Within TASK, CsRbLi$_4$Bi$_2$ in Pmm2, #25 (remark: doubtful) is found to have a hole conductivity effective mass (directional harmonic mean) of 0.412 m₀.
FePt2 in C2/m was studied in HSEsol, where its density of states within about 0.4 eV of the Fermi energy equals 0.419 states/eV per atom, its spin polarization around the Fermi energy equals -28.69 % and its maximum atom-resolved spin moment equals 3.509 μB.
Within r2SCAN-L, ZrSnBr$_8$ in P2, #3 (remark: doubtful) is found to have an effective mass of electrons of 3.60 m₀.
Within GGA-PBEsol, potassium tantalum oxide (KTaO$_3$) in Pm$\bar{3}$m, #221 (shear strain of +2.4% between the [110] and [001] directions) (remark: without LO-TO splitting) is found to have a maximum zone-center phonon frequency (no LO-TO splitting) of 539 cm⁻¹. Experiment gives unstrained KTaO3 (Pm-3m) a highest zone-centre phonon of 546 cm⁻¹ (single crystal, 300 K, hyper-Raman scattering).
Within GGA-PBEsol, Rh$_3$PtAl$_4$ in P4/mmm, #123 is found to have a density of states within about 0.2 eV of the Fermi energy of 0.425 states/eV per atom.
Within SOGGA, B2 AuMg in Pm$\bar{3}$m, #221 (+0.75% biaxial strain parallel to (001)) is found to have a wavenumber of the lowest-lying optical phonon at the Brillouin zone centre (negative if imaginary) of 211.7 cm⁻¹.
Within MACE-MPA-0 (machine-learned potential), gallium orthovanadate (GaVO$_4$) in P2/c, #13 is found to have a wavenumber of the lowest-lying optical phonon at the Brillouin zone centre (negative if imaginary) of 102.7 cm⁻¹.
Ge4S3Te in R3m was studied in PET-OMAD-S (machine-learned potential), where its wavenumber of the lowest-lying optical phonon at the Brillouin zone centre (negative if imaginary) equals 49.81 cm⁻¹.
Na$_2$PdC$_2$ in P$\bar{3}$m1, #164 (-1.2% [0001] uniaxial strain) was studied in HSE12s (remark: doubtful: the k-points may have missed a band edge, or a crossing of bands), where its calculated band gap E$_g$ equals 1.68 eV. In the lab, unstrained Na2PdC2 (P-3m1) shows a smallest direct gap of 2.09 eV (powder, diffuse reflectance).
Within r2SCAN meta-GGA, Rb$_2$In$_2$PbSn in P4mm, #99 (shear strain of +5.4% between the [001] and [110] directions) (remark: doubtful) is found to have a density of states within about 0.2 eV of the Fermi energy of 0.172 states/eV per atom.
Within HSE06 hybrid DFT, Al$_4$N$_2$PSb in Pm, #6 is found to have a density of states within about 0.2 eV of the Fermi energy of 0.094 states/eV per atom.
Within HSEsol, PtF3 in R-3c (remark: doubtful: it relaxed to a cell whose proportions differ from the given one's by over 8%) is found to have a density of states within about 0.4 eV of the Fermi energy of 0.299 states/eV per atom.